DFT results

Compound  Symmetry  experiment  Theory  Result
beta-ferrous sulfate  -  a = 8.704, b = 6.801, c = 4.787 Å (293 K, diffraction, on the paper's own axes)  r2SCAN meta-GGA  lattice constant a 8.713 Å; lattice constant b 6.782 Å; lattice constant c 4.798 Å
CaZn₂  Imma  a = 4.591, b = 7.337, c = 7.667 Å (on the paper's own axes)  HSE06+D3  lattice constant a 4.531 Å; lattice constant b 7.204 Å; lattice constant c 7.404 Å
FeB-type YNi  Pnma  a = 7.12 Å (single crystal, single-crystal rotation and Weissenberg X-ray photographs, on the paper's own axes)  RPBE  lattice constant a 7.230 Å; lattice constant b 4.169 Å; lattice constant c 5.567 Å
xenotime erbium phosphate  -  a = 6.863, c = 6.007 Å (zircon)  HSE06+D3  lattice constant a 6.794 Å; lattice constant c 5.943 Å
Bi₂CdS₄  C2/m  a = 13.12, b = 3.986, c = 14.623 Å (single crystal, 296.2 K, single-crystal X-ray diffraction, on the paper's own axes)  LAK  lattice constant a 13.421 Å; lattice constant b 4.056 Å; lattice constant c 15.342 Å; cell angle β 115.50 degrees
chalcopyrite magnesium silicon phosphide  -  a = 5.721 Å (chalcopyrite, 298 K)  r2SCAN+D3  lattice constant a 5.699 Å; lattice constant c 10.123 Å
Sr-åkermanite (strontium magnesium disilicate)  -  a = 8.011, c = 5.164 Å (295 K, powder XRD)  SCAN  lattice constant a 7.987 Å; lattice constant c 5.142 Å
Cu₁₂Sb₄S₁₃  I4̄3m  a = 10.329 Å (X-ray diffraction)  HSEsol  lattice constant a 10.249 Å
RbTi2(PO4)3  R-3c  a = 8.35, c = 23.43 Å (rhombohedral)  DFT-LDA  lattice constant a 8.285 Å; lattice constant c 23.363 Å
η-AuSn₄  Ccce  a = 6.516 Å (298 K, Bond X-ray diffractometry, on the paper's own axes)  OFR2  lattice constant a 6.490 Å; lattice constant b 11.787 Å; lattice constant c 6.478 Å
Be2SiO4  R-3  a = 12.45, c = 8.23 Å (phenakite)  SCAN  lattice constant a 12.444 Å; lattice constant c 8.230 Å
NaCl-type ytterbium arsenide  -  a = 5.698 Å (NaCl type)  rVV10  lattice constant a 5.830 Å
B2 rhodium aluminide  Pm3̄m  a = 2.981 Å (B2)  optB86b-vdW  lattice constant a 2.987 Å
B2 TiOs  Pm-3m  a = 3.077 Å (B2)  DFT (PBE)  lattice constant a 3.094 Å
benitoite-type BaTiSi₃O₉  -  a = 6.641, c = 9.76 Å (benitoite)  optB86b-vdW  lattice constant a 6.660 Å; lattice constant c 9.836 Å
hexagonal lanthanum bromide  P6₃/m  a = 7.97, c = 4.51 Å (Y(OH)3 type)  r2SCAN0  lattice constant a 8.059 Å; lattice constant c 4.505 Å
m-gallium telluride  -  a = 17.404, b = 4.077, c = 10.456 Å (on the paper's own axes)  r2SCAN+D4  lattice constant a 17.701 Å; lattice constant b 4.086 Å; lattice constant c 10.586 Å; cell angle β 105.65 degrees
Y₅Si₃  P6₃/mcm  a = 8.41, c = 6.344 Å  LAK  lattice constant a 8.508 Å; lattice constant c 6.434 Å
TlHgCl₃  Pnma  a = 9.16, b = 4.355, c = 14.04 Å (powder X-ray diffraction, on the paper's own axes)  r2SCAN+D4  lattice constant a 9.106 Å; lattice constant b 4.322 Å; lattice constant c 14.246 Å
scheelite SrWO4  I41/a  a = 5.4, c = 11.91 Å (scheelite type)  RPBE  lattice constant a 5.571 Å; lattice constant c 12.424 Å
NbSe₃ (niobium triselenide)  P2₁/m  -  SCAN  lattice constant a 10.259 Å; lattice constant b 3.499 Å; lattice constant c 15.772 Å; cell angle β 109.38 degrees
ceria (CeO₂)  Fm3̄m  a = 5.41 Å (fluorite, X-ray diffraction)  PBE0  lattice constant a 5.396 Å
B2 ScAu  -  a = 3.369 Å (experimental lattice constant quoted from earlier work)  r2SCANh  lattice constant a 3.382 Å
Y₂Fe₁₄B  P4₂/mnm  a = 8.76, c = 12.03 Å  RPBE  lattice constant a 8.813 Å; lattice constant c 12.045 Å